First-principles data

VPtSe₂Te₂ (P3m1) by DFT-LDA => density of states within about 0.2 eV of the Fermi level 0.533 states/eV per atom, spin polarisation near the Fermi level 71.56 %, largest spin moment on one atom 1.410 μB
CsCl-type IrAl by DFT-LDA (remark: doubtful) => density of states within about 0.2 eV of the Fermi level 0.232 states/eV per atom, mean Fermi velocity 4.067 10⁵ m/s
Ni (nickel) by DFT-LDA => density of states within about 0.2 eV of the Fermi level 1.633 states/eV per atom, mean Fermi velocity 2.890 10⁵ m/s, spin polarisation near the Fermi level -79.13 %, shear modulus (Hill average) 114.5 GPa, Young's modulus (Hill average) 298.9 GPa, elastic constant C11 348.8 GPa [measured: shear modulus 78 GPa (fcc), Young's modulus 210 GPa (approximate), C11 261.4 GPa (single crystal, 4 K, 10 MHz pulse-echo)]
Te₂O₃Se₃ (Cmm2), 4 GPa by GGA-PBE => density of states within about 0.2 eV of the Fermi level 0.610 states/eV per atom
LuNi₂B₂C (lutetium nickel borocarbide) (I4/mmm) by GGA-PBEsol => density of states within about 0.2 eV of the Fermi level 0.494 states/eV per atom
PbSnPBi (R3m) by GGA-PBE => density of states within about 0.2 eV of the Fermi level 0.415 states/eV per atom, mean Fermi velocity 6.978 10⁵ m/s
Ni3CuBi2 (P-6m2) by GGA-PBE => density of states within about 0.2 eV of the Fermi level 0.666 states/eV per atom
cuprostibite (dicopper antimonide), +1.5% equibiaxial strain in (001), other strain components zero by WC => density of states within about 0.2 eV of the Fermi level 0.330 states/eV per atom